First-principles data

optB88-vdW gives a neutral He interstitial in KAgHfF6 (space group P312) (27-atom cell) a calculated max. energy gap near EF of 3.330 eV and a calculated E_LUMO − E_HOMO of 3.330 eV. TPSSh gives the point defect Zr(Sn) in orthorhombic SnCd2O4 (1 in 4) a calculated max. energy gap near EF of 1.763 eV and a calculated E_LUMO − E_HOMO of 1.763 eV. HSE06 predicts that trigonal La2Cs2SSe3 (space group P3m1) has a calculated max. energy gap near EF of 2.995 eV and a calculated E_LUMO − E_HOMO of 2.995 eV. r2SCAN gives the point defect v(Al)^0 in monoclinic indium aluminum selenide InAlSe2 (space group Cc) (32-atom cell) a calculated max. energy gap near EF of 0.736 eV and a calculated E_LUMO − E_HOMO of 0.000 eV. HSE06 predicts that Cd substituting for Fe in CaFeSbO5 (space group C2/c) (1 in 4) has a calculated max. energy gap near EF of 1.587 eV, a calculated E_LUMO − E_HOMO of 1.587 eV, a net μ_spin per cell of 6 μ_B and a largest on-site spin moment of 3.967 μ_B. optB88-vdW predicts that the point defect Sb(Pb) (site 1 of 4) in monoclinic Pb4S3Te (space group Pm) (1 in 16) has a calculated max. energy gap near EF of 0.288 eV and a calculated E_LUMO − E_HOMO of 0.000 eV. LC-ωPBE predicts that antarcticite (CaH12O6Cl2) has a calculated max. energy gap near EF of 12.19 eV and a calculated E_LUMO − E_HOMO of 12.19 eV. PBEsol gives tetragonal zircon BiVO4 (space group I41/amd) a calculated max. energy gap near EF of 2.505 eV and a calculated E_LUMO − E_HOMO of 2.505 eV. r²SCAN+SOC gives the point defect v(S)^0 (site 1 of 2) in a sheet of Pt2SSe3 (36-atom cell) a calculated max. energy gap near EF of 0.503 eV and a calculated E_LUMO − E_HOMO of 0.503 eV. DD-r²SCANH predicts that In4GaAl3P8 (space group Cm) has a calculated max. energy gap near EF of 2.208 eV and a calculated E_LUMO − E_HOMO of 2.208 eV. DD-r²SCANH gives the point defect F(i)^0 in rhombohedral RaB2PbO6 (space group R-3) (30-atom cell) (remark: doubtful) a calculated max. energy gap near EF of 3.146 eV. r²SCAN+D3(BJ)-ATM gives Te substituting for S in InSbS (space group C2/m) (1 in 12) a calculated max. energy gap near EF of 1.270 eV and a calculated E_LUMO − E_HOMO of 1.270 eV. TASK gives the point defect Se(I)^0 (3-fold site) in monoclinic Sb2SSeI2 (space group Pm) (24-atom cell) a calculated max. energy gap near EF of 1.649 eV and a calculated E_LUMO − E_HOMO of 0.000 eV. HSE06 predicts that the point defect Cd(Hg) in tetragonal silver mercury tin telluride Ag2HgSnTe4 (space group I-42m) (1 in 4) has a calculated max. energy gap near EF of 0.325 eV and a calculated E_LUMO − E_HOMO of 0.325 eV. MGGAC predicts that GaNbO4 (space group C2/m) has a calculated max. energy gap near EF of 4.279 eV and a calculated E_LUMO − E_HOMO of 4.279 eV. LDA gives the point defect P(S) (next to 3 Ca and 3 Sb) in rhombohedral Ca3Sb2S4Te2 (space group R-3m) (1 in 16) (remark: doubtful: the moment doesn't fit the electron count, so bands are partly filled on this k-mesh) a calculated max. energy gap near EF of 0.978 eV and a calculated E_LUMO − E_HOMO of 0.000 eV. DD-r²SCANH predicts that a neutral S interstitial in Cd6Zn2SSe7 (space group P3m1) (48-atom cell) has a calculated max. energy gap near EF of 1.828 eV and a calculated E_LUMO − E_HOMO of 1.828 eV. DD-RSH-CAM predicts that the point defect Pb(Si) in orthorhombic SiS2 (6.25% Pb) has a calculated max. energy gap near EF of 3.825 eV and a calculated E_LUMO − E_HOMO of 3.825 eV. HSE06+D3(BJ) gives the point defect Si(P) in monoclinic P2S5 (space group C2/c) (1 in 8) (remark: doubtful) a calculated max. energy gap near EF of 1.274 eV. PBEsol predicts that tetragonal cesium potassium sodium telluride CsKNa2Te2 (space group P4mm) has a calculated max. energy gap near EF of 1.882 eV and a calculated E_LUMO − E_HOMO of 1.882 eV. HSE06 predicts that the point defect Tl(i)^0 in rhombohedral cesium thallium bromide CsTlBr2 (space group R-3m) (28-atom cell) has a calculated max. energy gap near EF of 2.524 eV, a calculated E_LUMO − E_HOMO of 1.021 eV, a net μ_spin per cell of 1 μ_B and a largest on-site spin moment of 0.126 μ_B. r2SCAN predicts that the point defect Ca(Ba) (site 3 of 3) in 6H-Ta2Ba4O9 (space group P63/m) (1 in 8) has a calculated max. energy gap near EF of 4.436 eV and a calculated E_LUMO − E_HOMO of 4.436 eV. HISS gives the point defect Nb(Ta) in orthorhombic lanthanum lutetium tantalum oxide LaLu2TaO7 (space group Cmcm) (1 in 4) a calculated max. energy gap near EF of 5.545 eV and a calculated E_LUMO − E_HOMO of 5.545 eV. HSE06 predicts that Pb substituting for Mg in wolframite-type MgMoO4 (space group P2/c) (1 in 4) has a calculated max. energy gap near EF of 2.739 eV and a calculated E_LUMO − E_HOMO of 2.739 eV. As measured, undoped MgMoO4 (C2/m) has a band gap of 4.97 eV (single crystal, optical absorption edge). HSE06 predicts that double perovskite MgBa2TeO6 has a calculated max. energy gap near EF of 3.936 eV and a calculated E_LUMO − E_HOMO of 3.936 eV. HSE06 gives the point defect Bi(S) (site 1 of 2) in monoclinic strontium calcium sulfide SrCa5S6 (space group C2/m) (1 in 18) a calculated max. energy gap near EF of 1.177 eV, a calculated E_LUMO − E_HOMO of 0.649 eV, a net μ_spin per cell of 1 μ_B and a largest on-site spin moment of 0.436 μ_B. TM gives the point defect Ga(Al) in monoclinic HAlSO5 (space group C2/c) (1 in 4) a calculated max. energy gap near EF of 5.485 eV and a calculated E_LUMO − E_HOMO of 5.485 eV. DD-r²SCANH predicts that rhombohedral BaTiO3 (space group R3m) has a calculated max. energy gap near EF of 4.046 eV and a calculated E_LUMO − E_HOMO of 4.046 eV. In experiments on BaTiO3 (P4mm), the band gap is 3.2 eV (undoped). DD-RSH-CAM predicts that Bi substituting for Mn in FrMnCl3 (space group P63/mmc) (1 in 6) has a calculated max. energy gap near EF of 3.219 eV, a calculated E_LUMO − E_HOMO of 3.219 eV, a net μ_spin per cell of 24 μ_B and a largest on-site spin moment of 4.671 μ_B. HSE06 gives the point defect Ga(Si) (site 1 of 2) in tetragonal SnSiGe2 (space group P-4m2) (1 in 8) a calculated max. energy gap near EF of 0.460 eV and a calculated E_LUMO − E_HOMO of 0.000 eV. LDA predicts that the point defect Hf(i)^0 in tetragonal hafnium zirconium oxide HfZr3O8 (space group I-42m) (24-atom cell) has a calculated max. energy gap near EF of 1.591 eV and a calculated E_LUMO − E_HOMO of 0.490 eV. CAM-B3LYP gives orthorhombic Cd8S7Se (space group Pmm2) a calculated max. energy gap near EF of 4.492 eV and a calculated E_LUMO − E_HOMO of 4.492 eV.